DFT results

Al2InN3 (space group Cc), in the GaAl2N3 lattice by PBEsol (remark: without LO-TO splitting) => highest Γ-point phonon frequency 832 cm^-1
CuSiO3 (space group Pmma), -3% strain applied along the [010] axis by HSE06+D3(BJ) (remark: not the ground state) => min. optical phonon freq. at Γ (imag. as negative) 51.40 cm^-1
Zn2CdBeS4 (space group Amm2) by vdW-DF-cx (remark: doubtful: it includes the strain energy of another functional's geometry) => formation energy per atom -0.8 eV atom⁻¹
Pt2CuGa (space group Cmmm) by r²SCAN => formation energy per atom -0.5 eV atom⁻¹
CoTa2 (space group I4/mcm) by r²SCAN => formation energy per atom -0.2 eV atom⁻¹
Cu2ZnGeS3Te (space group Cm), +3% shear strain between [001] and [010] by SevenNet-l3i5+D3(BJ) (machine-learned potential) => elastic strain energy 1.247 meV per atom, shear component of the stress tensor 0.667 GPa
AlIn2P3 (space group Imm2) by r²SCAN => min. optical phonon freq. at Γ (imag. as negative) 71.54 cm^-1, lattice thermal conductivity (κxx + κyy + κzz)/3 at 300 K 33.19 W m⁻¹ K⁻¹, average κL at 300 K (isotopically pure) 33.31 W m⁻¹ K⁻¹
Ni2InCa2 (space group Immm) by vdW-DF-cx => formation energy per atom -0.3 eV atom⁻¹
K4H3F (space group I4/mmm), P = 3 GPa by r²SCAN => volumetric strain -11.97 %
V2WS2Se4 (space group Cm), in the WMo2S2Se4 lattice by LDA => magnetic moment per atom 0.0 μB/atom
Ga2ZnRh3 (space group P4/mmm) by r²SCAN => ρ_calc 10.60 g/cm3, mean NN distance 2.571 Å, unit-cell edge length a 2.994 Å, lattice parameter c 8.976 Å, average distance from the Rh site to its 8 nearest neighbors 2.592 Å
Mo3W5 (space group C2) by SevenNet-l3i5 (machine-learned potential) => formation energy per atom 0.0 eV atom⁻¹
Rh5Ni (space group P4/mmm) by HSE06 => elastic stiffness constant C33 412.6 GPa, elastic stiffness constant C44 198.4 GPa, Voigt-Reuss-Hill Poisson ratio ν_VRH 0.257, longitudinal wave velocity of the polycrystalline aggregate 6.356 km s⁻¹, polycrystalline shear wave velocity 3.633 km s⁻¹, Debye temperature from elastic wave velocities 510.8 K
PtSO4 (space group I-4) by PBEsol => K0 64 GPa
NbGe2 (space group I4/mmm) by BEEF-vdW (remark: without LO-TO splitting) => highest Γ-point phonon frequency 211 cm^-1
Sn7Se2Te5 (space group C2/m) by r²SCAN (remark: doubtful: it includes the strain energy of another functional's geometry) => formation energy per atom -0.3 eV atom⁻¹
Sc2Mn3Ir (space group R-3m) by HSE06 (remark: doubtful: it relaxed to a cell whose proportions differ from the given one's by over 8%) => magnetic moment per atom 1.8 μB/atom
ScTaP (space group P4/nmm) by TPSS => near-Fermi-level density of states (DOS, window half-width ≈ 0.2 eV) 0.521 states/eV per atom
SnCdAg (space group I4mm) by LDA => atomic volume 20 A^3/atom
LuLi3Br6 (space group R3) by HSE06 => calculated E_gap 5.8 eV
Ga4InBP6 (space group P3m1) by HSE06 => calculated E_gap 1.0 eV
MoO3 (space group P-421m) by PBEsol => calculated E_gap 1.1 eV [experimental value: MoO3 (orthorhombic alpha-MoO3, Pnma): band gap = 3.2 eV]
Mg4Ga4P3N (space group I4mm) by PBEsol (remark: doubtful: the cell and its end members may not have kept one structure) => mixing energy relative to MgGaN and MgGaP in the P4/nmm structure 66.48 meV per atom
frankdicksonite (BaF2), initial space group C2/m by PBEsol => K0 62 GPa [experimental value: bulk modulus = 58.1 GPa (adiabatic)]